SrHf₃O₆ (P4/mmm) was studied in HSE06, where its theoretical band gap equals 0.0 eV.
Within LDA, WS₂ (P6₃/mmc) (-3% equibiaxial strain in (0001)) is found to have a theoretical band gap of 0.9 eV. Experiment gives unstrained WS2 (P63/mmc) a band gap of 1.35 eV (indirect, bulk).
Within PBE, WMoO₆ (Amm2) (+3% strain applied along the [010] axis) is found to have a theoretical band gap of 1.6 eV.
Within r2SCAN, Mg₂InGa₃O₈ (R-3m) (+0.8% equibiaxial strain in (0001)) is found to have a theoretical band gap of 3.3 eV.
Within HSE06@PBE, 2H-MoTe₂ (P6₃/mmc) (+1.2% strain applied along the [1-100] axis) is found to have a theoretical band gap of 1.1 eV. Measurements on unstrained MoTe2 (2H, P63/mmc) find a band gap of 1.0 eV (indirect, bulk).
Within PBE+D3(BJ), SnCdO₂ (Amm2) is found to have a theoretical band gap of 0.0 eV.
Within GW (G0W0@PBE), rhombohedral BaTiO₃ (R3m) (-1% strain applied along the [0001] axis) is found to have a theoretical band gap of 4.2 eV. In the lab, unstrained BaTiO3 (P4mm) shows a band gap of 3.2 eV.
Within GW (G0W0@PBEsol), ZrSiO₄ (P-4m2) (at the lattice parameters of ZrTiO₄) is found to have a theoretical band gap of 2.2 eV. In experiments on unstrained ZrSiO4 (phase not stated), the band gap is 6.5 eV (approximate).
Na₃As (Fm-3m) (-1.5% strain applied along the [110] axis) was studied in PBE, where its theoretical band gap equals 0.3 eV.
Sr₂ZrHfO₆ (I4/m) (-3% equibiaxial strain in (110)) was studied in PBEsol, where its theoretical band gap equals 3.9 eV.
Within HSE06, an isolated sheet of Nb₂S₃Te is found to have a theoretical band gap of 0.0 eV.
Within PBE, B20 FeSi (+0.5% equibiaxial strain in (111)) (remark: doubtful: the k-points may have missed a band edge, or a crossing of bands) is found to have a theoretical band gap of 0.1 eV. Experiment gives unstrained FeSi (ε, B20, P213) a band gap of 0.06 eV.
Within r2SCAN+rVV10, Bi₂Cd (I4/mmm) is found to have a theoretical band gap of 0.0 eV.
In₃As₂Sb (P3m1) was studied in HSE03, where its theoretical band gap equals 0.0 eV.
Within HSE06, SnGeO₄ (Cmmm) (-3% equibiaxial strain in (010)) is found to have a theoretical band gap of 3.2 eV.
Ge₈S₃Se₂Te₃ (C2/m) was studied in HSE06@PBE, where its theoretical band gap equals 0.5 eV.